Calculated properties

DFT (r2SCAN) run on zircon (ZrSiO4) finished: volume per atom = 10.9 Å³/atom [measured: volume 10.88 Å³/atom (diffraction)]
DFT (r2SCAN) run on Co2TaGa (Fm-3m) finished: volume per atom = 12.9 Å³/atom [measured: volume 12.99 Å³/atom (diffraction)]
DFT (r2SCAN) run on orthorhombic W3Mo13 intermetallic (Amm2) finished: volume per atom = 15.7 Å³/atom
DFT (r2SCAN) run on Ni2ZrGe (P63/mmc) finished: volume per atom = 14.2 Å³/atom
r2SCAN+rVV10 run on orthorhombic SiSe (Pnma) finished: volume per atom = 21.9 Å³/atom
r2SCAN+rVV10 run on trigonal bismuth scandium telluride BiSc4Te3 (P-3m1) finished: volume per atom = 25.6 Å³/atom
DFT (r2SCAN) run on Cu3ScO6 (Cmmm) finished: volume per atom = 10.1 Å³/atom
DFT (r2SCAN) run on Sr3PtSn3 (Imm2) finished: volume per atom = 32.2 Å³/atom
DFT (r2SCAN) run on orthorhombic erbium aluminum silicide Er2AlSi3 (Pnma) finished: volume per atom = 19.5 Å³/atom
DFT (r2SCAN) run on monoclinic Y6C3Se2 (C2/m) finished: volume per atom = 21.4 Å³/atom
DFT (r2SCAN) run on tetragonal Mn3Fe3Ga2 intermetallic (P-4m2) finished: volume per atom = 13.1 Å³/atom
r2SCAN+rVV10 run on cubic gallium bismuth arsenide Ga4Bi3As (P-43m) finished: volume per atom = 29.1 Å³/atom